Calculated properties

Calculations on TiVC (space group P21/m) with r²SCAN yield a mean atomic volume of 11.9 Å³ per atom.
With HSE, we obtain for tetragonal zircon bismuth vanadate (ε_[100] = +1.6%, uniaxial) a mean atomic volume of 14.4 Å³ per atom. In experiments on unstrained BiVO4 (I41/amd), the volume is 14.63 Å³/atom (diffraction).
Calculations on MgCd5Pt4Au2 (space group I4/mmm) with GGA-PBEsol yield a mean atomic volume of 16.9 Å³ per atom.
With Stillinger-Weber (force field), we obtain for CdHg2ZnTe2S2 (space group Cm) a mean atomic volume of 27.7 Å³ per atom.
Calculations on zinc tin antimonide (space group P-4m2) with DFT-LDA yield a mean atomic volume of 30.1 Å³ per atom.
With r²SCAN, we obtain for In2AlAs2Sb (space group Cm) a mean atomic volume of 28.5 Å³ per atom.
Calculations on Ga5PN3Sb (space group R3m) with HSE yield a mean atomic volume of 16.3 Å³ per atom.
Calculations on rutile germanium dioxide (space group P42/mnm) (ε_[110] = +2%, uniaxial) with rigid-ion Morse (force field) yield a mean atomic volume of 9.5 Å³ per atom. In experiments on unstrained GeO2 (P42/mnm), the volume is 9.20 Å³/atom (diffraction).
With vdW-DF2, we obtain for CuC4N2H4Cl2 (space group C2/m) a mean atomic volume of 12.4 Å³ per atom. In the lab, it shows a volume of 11.75 Å³/atom (295 K, diffraction).
Calculations on awaruite (Ni3Fe) with HSE12s yield a mean atomic volume of 11.5 Å³ per atom. As measured, Ni3Fe (Pm-3m) has a volume of 11.14 Å³/atom (diffraction).
With PET-OMat-S (machine-learned potential), we obtain for ordered AlP0.5As0.5 (space group Pmc21) (ε_[100] = +1%, uniaxial) a mean atomic volume of 22.3 Å³ per atom.
Calculations on CaLaPtCu (space group Amm2) with HSE12s yield a mean atomic volume of 25.0 Å³ per atom.
With SevenNet-0 (machine-learned potential), we obtain for trinickel aluminide (space group Fm-3m) a mean atomic volume of 11.4 Å³ per atom.
With rVV10, we obtain for Sb4SeTe5 (space group R-3m) a mean atomic volume of 33.1 Å³ per atom.
Calculations on Ta3WN4 (space group P-6m2) with r²SCAN yield a mean atomic volume of 10.6 Å³ per atom.
Calculations on SrRhSn (space group P4/nmm) with rMS-RPBEl yield a mean atomic volume of 26.3 Å³ per atom.
With PET-OMat-S (machine-learned potential), we obtain for Co3Ag2Cu (space group C2/m) a mean atomic volume of 13.5 Å³ per atom.
Calculations on NbIrAgAl (space group F-43m) with r²SCAN yield a mean atomic volume of 15.9 Å³ per atom.
With EAM (force field), we obtain for Ni3Pd (space group Fmmm) a mean atomic volume of 12.0 Å³ per atom.
Calculations on Na3NbS2Se2 (space group Fmm2) with PET-OMAD-S (machine-learned potential) yield a mean atomic volume of 23.8 Å³ per atom.
With GGA-PBEsol, we obtain for Zr5TiO3 (space group P31m) a mean atomic volume of 15.1 Å³ per atom.
With TM, we obtain for LaMo2C2 (space group I4/mmm) a mean atomic volume of 15.0 Å³ per atom.
Calculations on Ga3B2NP4 (space group R3m) with HSE yield a mean atomic volume of 14.9 Å³ per atom.
With r2SCAN+D3(BJ), we obtain for Cd2MgZn3Se6 (space group P1) a mean atomic volume of 24.8 Å³ per atom.
Calculations on Ti4VCo (space group P4/mmm) with GGA-PBEsol yield a mean atomic volume of 14.5 Å³ per atom.
Calculations on ZnAl2GeN4 (space group I-42m) with PET-OMAD-S+D3(BJ) (machine-learned potential) yield a mean atomic volume of 10.7 Å³ per atom.
Calculations on ordered PbSe0.5Te0.5 (space group Pmm2) (ε_[010] = +2.4%, uniaxial) with r²SCAN yield a mean atomic volume of 33.4 Å³ per atom.
Calculations on C54 titanium digermanide (space group Fddd) (+0.5% biaxial strain parallel to (001)) with HSE yield a mean atomic volume of 15.8 Å³ per atom. As measured, unstrained TiGe2 (Fddd) has a volume of 15.97 Å³/atom (diffraction).
With SCAN+rVV10, we obtain for SiO2 (space group I-42d) a mean atomic volume of 14.6 Å³ per atom. As measured, SiO2 (P3121) has a volume of 12.58 Å³/atom (diffraction).
With HSE, we obtain for Nb5Ga (space group Cmmm) a mean atomic volume of 17.3 Å³ per atom.
With vdW-DF-C09, we obtain for NiSnF6 (space group R-3) (ε_[0001] = -2%, uniaxial) (remark: doubtful: it relaxed to a cell whose proportions differ from the given one's by over 8%) a mean atomic volume of 11.9 Å³ per atom. Experimentally, unstrained NiSnF6 (R-3) has a volume of 13.18 Å³/atom (diffraction).
With HSE, we obtain for ScAgGa (space group P-6m2) (ε_[1-100] = +1.5%, uniaxial) a mean atomic volume of 18.8 Å³ per atom.